First-principles data

compound & space group & case & method & remark & result & experiment \\
\hline
ZnCaAsCl & - & $\mathrm{S_{Cl}}$ in a sheet, substitution level 1/8 & HSE06 & - & theoretical largest spacing between adjacent energy levels near the Fermi level 1.654 eV; theoretical electronic gap between occupied and empty levels 0.000 eV & - \\
MnPbMg$_2$O$_6$ & R3, #146 & $\mathrm{In_{Mg}}$ (site 1 of 2), substitution level 1/8 & AM05 & - & theoretical largest spacing between adjacent energy levels near the Fermi level 0.627 eV; theoretical electronic gap between occupied and empty levels 0.000 eV & - \\
Mg$_4$STe$_3$ & Pmn2$_1$, #31 & $\mathrm{As_{S}}$, substitution level 1/4 & M11 & doubtful & theoretical largest spacing between adjacent energy levels near the Fermi level 5.171 eV & - \\
Cs2KCuF6 & Fm-3m & S substituting for F, 1 in 24 & PBE0-1/3 & doubtful: the run may have ended in a false, metastable or unconverged electronic or spin state & theoretical largest spacing between adjacent energy levels near the Fermi level 2.164 eV; theoretical electronic gap between occupied and empty levels 0.000 eV & - \\
MgBi2O6 & P42/mnm & Ir substituting for Bi, 1 in 8 & HSE06 & - & theoretical largest spacing between adjacent energy levels near the Fermi level 0.856 eV; theoretical electronic gap between occupied and empty levels 0.856 eV; net spin magnetic moment per cell 2 μ_B; largest local magnetic moment (spin contribution) 1.006 μ_B & undoped MgBi2O6 (trirutile, P42/mnm): band gap = 1.66 eV (powder, UV-Vis diffuse reflectance) \\
monoclinic aluminium niobate & - & - & PBE0@PBE & - & theoretical largest spacing between adjacent energy levels near the Fermi level 6.278 eV; theoretical electronic gap between occupied and empty levels 6.278 eV & - \\
ScAgP2O7 & C2 & neutral Cu interstitial, 33-atom cell & HSE06 & doubtful: a missing or small moment may come from starting with too little spin, or none & theoretical largest spacing between adjacent energy levels near the Fermi level 3.603 eV; theoretical electronic gap between occupied and empty levels 0.000 eV; net spin magnetic moment per cell 0.000 μ_B; largest local magnetic moment (spin contribution) 0.000 μ_B & - \\
InAlP2 & Pm & Si substituting for P (site 1 of 6), 1 in 12 & r²SCAN & - & theoretical largest spacing between adjacent energy levels near the Fermi level 1.278 eV; theoretical electronic gap between occupied and empty levels 0.000 eV & Al0.5In0.5P (alloy, F-43m): smallest direct gap = 2.69 eV (film, 5 K) \\
Pb$_6$S$_4$SeTe & Cm, #8 & - & r²SCAN & - & theoretical largest spacing between adjacent energy levels near the Fermi level 1.133 eV; theoretical electronic gap between occupied and empty levels 1.133 eV & - \\
Zn$_5$HgS$_3$Se$_3$ & Pmm2, #25 & $\mathrm{N_{S}}$ (site 2 of 3), substitution level 1/6 & HSE06 & - & theoretical largest spacing between adjacent energy levels near the Fermi level 1.782 eV; theoretical electronic gap between occupied and empty levels 0.000 eV & - \\
AlGa$_3$As$_2$Sb$_2$ & C2, #5 & - & HSE06 & - & theoretical largest spacing between adjacent energy levels near the Fermi level 1.299 eV; theoretical electronic gap between occupied and empty levels 1.299 eV & - \\
W$_2$S$_3$Te & - & $\mathrm{Se_{S}}$ (site 2 of 3) in a sheet, doped with 4.17% selenium & HSE06 & - & theoretical largest spacing between adjacent energy levels near the Fermi level 2.102 eV; theoretical electronic gap between occupied and empty levels 2.102 eV & - \\
Ga4AlP3As2 & R3m & Si substituting for Ga (site 1 of 4), 1 in 16 & HSE06 & - & theoretical largest spacing between adjacent energy levels near the Fermi level 1.668 eV; theoretical electronic gap between occupied and empty levels 0.000 eV & - \\
Al$_5$GaPAs$_5$ & Pmm2, #25 & neutral $\mathrm{Al_{As}}$ (site 2 of 5), supercell of 24 atoms & r²SCAN & - & theoretical largest spacing between adjacent energy levels near the Fermi level 0.483 eV; theoretical electronic gap between occupied and empty levels 0.000 eV & - \\
Pb$_8$S$_6$SeTe & P2/m, #10 & $\mathrm{Sn_{Pb}}$ (site 3 of 4), substitution level 1/16 & HSE06 & - & theoretical largest spacing between adjacent energy levels near the Fermi level 0.505 eV; theoretical electronic gap between occupied and empty levels 0.505 eV & - \\
Pb$_4$SSe$_3$ & Pmm2, #25 & neutral $\mathrm{Cu_{i}}$, supercell of 32 atoms & MS-B86bl & - & theoretical largest spacing between adjacent energy levels near the Fermi level 0.251 eV; theoretical electronic gap between occupied and empty levels 0.000 eV & - \\